First-principles data

crystal	space group	system	functional	theoretical electronic band gap [eV]	experimental value
diamond cubic silicon(0 0 1) slab	Fd-3m	16.3 Å film, hydrogen-capped	HSE06@PBE	1.5	bulk Si (diamond cubic, Fd-3m): band gap = 1.17 eV (0 K, literature experimental gap versus temperature)
tetragonal TiLiKN2	P-4m2	-	HSEsol	2.8	-
orthorhombic ordered Zr0.5Ti0.5Si2(0 1 0) slab	Amm2	3.6 Å film	DFT (PBE)	0.0	-
trigonal YLuO3(11-20) slab	P3m1	7.2 Å film	HSE06@PBE	4.3	-
BaSrTi2O6	Fm-3m	-	HSEsol	3.2	Ba0.5Sr0.5TiO3 (alloy, Pm-3m): optical gap = 3.05 eV (film, spin-coated at 5500 rpm on Si(100), annealed 850 C, reflectance Tauc plot)
half-Heusler niobium iron antimonide(1 1 0) slab	-	4.2 Å film	DFT (PBEsol)	0.0	bulk NbFeSb (F-43m): band gap = 0.41 eV (room-temperature FTIR reflectance)
ZB indium phosphide	-	-	HSE06 hybrid DFT	1.3	band gap = 1.35 eV (cubic (-43m))
orthorhombic ZnGeN2	Pna21	(100) surface, 5.5 Å film	HSE06@PBE	2.6	bulk ZnGeN2 (orthorhombic, Pna21): band gap = 3.3 eV